Within DFT-PBE, wurtzite CdSe in P6$_{3}$mc, no. 186 is found to have a volume of 29.8 Å³ per atom. Experiment gives it a volume of 28.05 Å³/atom (diffraction).
Within MACE-MPA-0+D3(BJ) (machine-learned potential), InGaO$_{3}$ in Cm, no. 8 is found to have a volume of 12.2 Å³ per atom. As measured, InGaO3 (P63/mmc) has a volume of 11.42 Å³/atom (diffraction).
Within PET-OMAD-S (machine-learned potential), GeSiN$_{2}$O in Cc, no. 9 (under biaxial strain of +0.5% in the (100) plane) is found to have a volume of 13.0 Å³ per atom.
Al$_{2}$Cu$_{9}$Ni in P$\bar{3}$m1, no. 164 (at 2.5 GPa) was studied in rev-vdW-DF2, where its volume equals 12.1 Å³ per atom.
Ga3PAs2 in P3m1 was studied in DFT-PBE, where its volume equals 22.8 Å³ per atom.
delta-TiH$_{2}$ was studied in PET-OMat-S (machine-learned potential), where its volume equals 7.2 Å³ per atom. In experiments on it, the volume is 7.25 Å³/atom (diffraction).
CdZn3 in Pmm2 (-1.6% uniaxial strain along [010]) was studied in MACE-MPA-0 (machine-learned potential), where its volume equals 17.1 Å³ per atom.
rock-salt YSb in Fm$\bar{3}$m, no. 225 was studied in DFT (LDA), where its volume equals 27.8 Å³ per atom. When it is measured, the volume is 29.28 Å³/atom (diffraction).